DFT results

## zinc-blende ZnS (F-43m)
LDA results
directionally averaged hole effective mass (harmonic mean): 0.338 m₀
observed: hole mass 0.59 m_e (zincblende, 300 K)

## orthorhombic AlCuNi (Imm2, #44)
LDA results
polycrystalline shear wave velocity: 2.779 km s⁻¹
Debye temperature from elastic wave velocities: 414.3 K

## CsCl-type AlRh, pressurized to 6 GPa
r2SCAN results
cell volume per atom: 12.9 Å³ per atom

## trigonal TiHf₂C₃ (P3̄m1, #164)
r2SCAN results
cell volume per atom: 11.7 Å³ per atom

## tetragonal ordered Al₀.₅In₀.₅P (P4̄m2, #115)
GFN1-xTB (tight binding) results
alloy formation enthalpy from the F4̄3m parent compounds InP and AlP: -192.9 meV/atom

## CuTaW2 (P4mm)
EAM (force field) results
remark: doubtful: it relaxed to a cell whose proportions differ from the given one's by over 8%
lowest zone-centre optic mode frequency (negative when imaginary): 114.4 cm-1

## AlB2-type TiB₂ (P6/mmm, #191), (0001) in-plane biaxial strain of -1.5%
PBEsol results
ρλ along the c-axis: 26.80 10⁻¹⁶ Ω m²
strain energy: 8.369 meV/atom
mean biaxial stress (tension positive): -11.04 GPa

## rock-salt SrSe (Fm-3m)
PBEsol on HSE06 bands + SOC results
electron mobility averaged over all directions at 300 K: 53.14 cm² V⁻¹ s⁻¹

## L12 SnNi₃
PBEsol results
cell volume per atom: 12.4 Å³ per atom
observed: volume 13.03 Å³/atom (diffraction)

## trigonal Mg₃P₂ (P3̄m1, #164)
GW (G₀W₀@PBE) results
computed energy band gap: 1.76 eV
observed: Mg3P2 (Ia-3): band gap 1.6 eV (approximate value)

## monoclinic ordered CdSe₀.₇₅S₀.₂₅ (Cm, #8)
PBEsol results
bulk elastic modulus: 54 GPa

## tetragonal Mo₂W (I4/mmm, #139)
PBE results
cell volume per atom: 15.9 Å³ per atom